1. Cu2ZnSiS3Te (space group Cm): r2SCAN mean atomic volume 19.8 A^3/atom
2. Ru$_{4}$Rh$_{3}$Ni (space group #187), iron incorporated on the rhodium sublattice (next to 6 Rh and 6 Ru), x_Fe = 16.7%: vdW-DF3-opt1 average DOS within approximately ±0.4 eV of the Fermi level 1.237 states/eV per atom
3. CuZnTe$_{2}$ (space group #156), (11$\bar{2}$0) surface plane, film thickness 4.1 Å: r2SCAN average nearest-neighbor distance 2.478 Å, slab thickness between the outermost nuclei 3.125 Å, minimum atomic pair distance r$_{min}$ 2.443 Å
4. Mg$_{2}$AgAlSe$_{4}$ (space group #121): MACE-MPA-0 (machine-learned potential) mean atomic volume 26.2 A^3/atom
5. Zn$_{3}$Al$_{2}$Te$_{6}$ (space group #146): GAM directional harmonic mean hole mass ⟨1/m$_{h}$*⟩⁻¹ 0.639 m₀
6. ScAgAs2 (space group P4/nmm): PBEsol compression modulus 99 GPa
7. BaFeP (space group #129), (100) surface plane, film thickness 9.5 Å: r2SCAN average nearest-neighbor distance 2.472 Å, slab thickness between the outermost nuclei 8.529 Å, minimum atomic pair distance r$_{min}$ 2.140 Å
8. V$_{2}$WB$_{6}$ (space group #191), (10$\bar{1}$0) surface plane, film thickness 4.5 Å: PBEsol surface energy γ 3.05 J/m^2
9. Fe$_{8}$Al$_{7}$Pt (space group #227), two widely spaced dopants: PBEsol (remark: doubtful) minimum Pt–Pt separation 4.962 Å
10. Hf$_{2}$NbPd$_{9}$ (space group #123), neutral hafnium vacancy defect, cell size N$_{atoms}$ = 24: HSE12s average DOS within approximately ±0.4 eV of the Fermi level 0.171 states/eV per atom
11. inverse perovskite La$_{3}$InN, carbon incorporated on the nitrogen sublattice, x_C = 12.5%: PBEsol average DOS within approximately ±0.4 eV of the Fermi level 0.571 states/eV per atom
12. anatase TiO$_{2}$: DD-r2SCANH calculated width of the largest electronic gap close to E$_{F}$ 3.962 eV, calculated electronic gap between occupied and empty levels 3.962 eV; vs measured: band gap 3.2 eV (anatase)
13. V$_{4}$AgTe$_{8}$ (space group #119), selenium incorporated on the tellurium sublattice (4-fold site), 1 in every 16 substituted: PBEsol+DMFT long-time d-shell moment in the paramagnet (maximum over sites) 1.583 Bohr magnetons, maximum short-time (τ = 0) d-shell moment 2.364 Bohr magnetons
14. Ca4TiN4 (space group P-1), Sc substituting for Ti, 1 in 4: PBEsol (remark: doubtful: the moment doesn't fit the electron count, so bands are partly filled on this k-mesh) net spin magnetisation per cell 0.767 Bohr magnetons, maximum site-projected spin moment 0.111 Bohr magnetons
15. LaNi$_{4}$In$_{6}$ (space group #121), (001) surface plane, film thickness 9.5 Å: HISS average DOS within approximately ±0.2 eV of the Fermi level 0.546 states/eV per atom
16. SnPt$_{3}$S$_{4}$Se$_{4}$ (space group #8), two-dimensional crystal, 1-layer-thick film: rVV10 average nearest-neighbor distance 2.486 Å, thickness d from the bottommost to the topmost atom 3.036 Å, lattice parameter a 3.714 Å, cell parameter along the b axis 12.80 Å
17. 2H-BaNiO3 (space group P63/mmc), Be substituting for O, 1 in 18: r2SCAN+rVV10 net spin magnetisation per cell 2 Bohr magnetons, maximum site-projected spin moment 0.497 Bohr magnetons
18. Pb$_{3}$Sn$_{2}$SeTe$_{4}$ (space group #139): r2SCAN+rVV10 mean atomic volume 32.2 A^3/atom
19. Pd$_{2}$Si (space group #225), gallium incorporated on the silicon sublattice, 1 in every 8 substituted: PBEsol substitution energy 0.26 eV
20. Fe2ZnGa (space group P4/mmm): r2SCAN lattice parameter a 3.648 Å, cell length c 3.845 Å
21. ZrIr2Cu (space group P4/mmm), neutral Cu vacancy, 32-atom cell: PBEsol average DOS within approximately ±0.4 eV of the Fermi level 0.739 states/eV per atom
22. W2MoGe3Si3 (space group I4mm), (110) surface, 4.6 Å film: PET-OMAD-S (machine-learned potential) surface energy γ 1.93 J/m^2
23. ZrNb$_{2}$CN$_{2}$ (space group #164), lead incorporated on the zirconium sublattice, 1 in every 4 substituted: r2SCAN average DOS within approximately ±0.4 eV of the Fermi level 0.336 states/eV per atom
24. HgGa$_{2}$Se$_{2}$, film, in (010) orientation,, ~9 Å thick ({11-20} of the parent hexagonal lattice): PBEsol valence band maximum below the vacuum level 5.01 eV